Calculated properties

## Si2CGe (P3m1), (11-20) surface, 8.7 Å film
GGA-PBE results
remark: doubtful
N(E) within ~0.2 eV of E_F: 0.153 states/eV per atom

## NiCO3 (R-3c)
GGA-PBEsol results
largest atomic spin magnetic moment: 1.509 Bohr magnetons
lab value: ordered moment = 1.9 μB (for Ni, at 4.5 K, by neutron diffraction, on a powder)

## HfZrCrN3 (P3m1), neutral point defect H_i, 24-site supercell
rSCAN results
N(E) within ~0.4 eV of E_F: 0.283 states/eV per atom
DOS spin polarization near E_F: -11.47 %
cell spin magnetic moment: 8.627 Bohr magnetons
largest atomic spin magnetic moment: 2.419 Bohr magnetons

## MnTiP2 (P-3m1), point defect Se_P, 25% Se doping
HSE results
cell spin magnetic moment: 7.887 Bohr magnetons
largest atomic spin magnetic moment: 3.859 Bohr magnetons

## HfTiO4 (C2/m), (110) facet, slab thickness = 10.9 Å
GGA-PBEsol results
surface energy σ: 0.72 J/m^2

## SnGe (P6_3/mmc), (10-10) facet, slab thickness = 14.2 Å
GGA-PBE results
⟨d_NN⟩: 2.882 Å
film thickness (nucleus to nucleus): 12.92 Å
minimum interatomic distance: 2.848 Å

## LaYNb2O8 (C2)
SevenNet-0 (machine-learned potential) results
volume per atom: 13.6 Å³ per atom

## SnSi2Ge3 (P3m1)
r²SCAN results
remark: doubtful
N(E) within ~0.2 eV of E_F: 0.021 states/eV per atom

## Sn2CuAu (P-3m1)
PET-MAD-S 1.6 (machine-learned potential) results
volume per atom: 20.7 Å³ per atom

## TaNbWC3 (I4mm), (110) facet, slab thickness = 4.4 Å
DFT-LDA results
E_vac − E_F: 4.00 eV

## rock-salt ZrC, neutral point defect Zr_i, 32-site supercell
GGA-PBEsol results
N(E) within ~0.4 eV of E_F: 0.259 states/eV per atom

## rutile GeO2 (P4_2/mnm), point defect In_Ge, 1 in every 8 substituted
SevenNet-0 (machine-learned potential) results
substitution energy E_sub: 2.53 eV

## Sn2Si3Ge5 (Cm)
PET-OMat-S (machine-learned potential) results
formation energy: 0.06 eV atom⁻¹

## W2Ni (I4/mmm)
GGA-PBE results
volume per atom: 14.5 Å³ per atom

## PbGe5 (C2/m)
GGA-PBE results
formation energy: 0.15 eV atom⁻¹

## MgZn2O3 (P3m1), (11-20) facet, slab thickness = 8.1 Å
GGA-PBEsol results
surface energy σ: 1.16 J/m^2